## rhombohedral CoNiGeSi<sub>3</sub> [R3m], uniaxial strain ε = +0.8% along [0001]
DFT (LDA) results
near-Fermi-level density of states (DOS, window half-width ≈ 0.2 eV): 0.192 states/eV per atom

## cubic CsLuRuH<sub>6</sub> [F-43m]
r2SCAN+D3(BJ)-ATM results
m<sub>e</sub>*: 1.34 m_e

## tetragonal SrCdAg<sub>5</sub> [I-4m2]
TM results
remark: doubtful
near-Fermi-level density of states (DOS, window half-width ≈ 0.2 eV): 0.425 states/eV per atom

## Mg5PdSn [P4/mmm]
r2SCAN+SOC results
volume: 21.1 Å3/atom

## orthorhombic HfSnO<sub>4</sub> [Cmmm], external pressure of 5 GPa
DFT (LDA) results
volume: 11.7 Å3/atom

## orthorhombic ordered Hf<sub>0.5</sub>Zr<sub>0.5</sub>B<sub>2</sub> [Pmmm], 1/1 superlattice
PET-MAD-S 1.6 (machine-learned potential) results
formation enthalpy: -1.08 eV/atom

## hexagonal Au<sub>2</sub>Ga [P6<sub>3</sub>/mmc]
DFT-r2SCAN results
volume: 19.0 Å3/atom
observed: Au2Ga (Cmc21): volume 16.81 Å³/atom (diffraction)

## orthorhombic ordered In<sub>0.5</sub>Ga<sub>0.5</sub>Sb [Pmc2<sub>1</sub>]
PET-MAD-S 1.6 (machine-learned potential) results
Debye temperature from elastic constants: 216.9 K

## monoclinic ordered Mg<sub>0.25</sub>Zn<sub>0.75</sub>S<sub>0.5</sub>Te<sub>0.5</sub> [Pm]
DFT-PBEsol results
remark: without LO-TO splitting
highest phonon wavenumber at q = 0 (without LO–TO splitting): 367 1/cm

## monoclinic CaCu<sub>2</sub>Sn<sub>2</sub> [C2/m], uniaxial strain ε = -1.5% along [001]
DFT-r2SCAN results
lowest ω<sub>opt</sub>(Γ) (< 0 if imaginary): 94.25 1/cm

## trigonal RbScCdF<sub>6</sub> [P312]
HSE06+BSE results
E<sub>b</sub> (lowest direct exciton): 2.280 eV
E<sub>opt</sub> (first bright exciton): 5.034 eV
index of refraction at 589 nm (excitons included): 1.516

## orthorhombic molybdenum monocarbide (MoC) [Cmcm], external pressure of 12 GPa
HSE12 results
remark: without LO-TO splitting
highest phonon wavenumber at q = 0 (without LO–TO splitting): 596 1/cm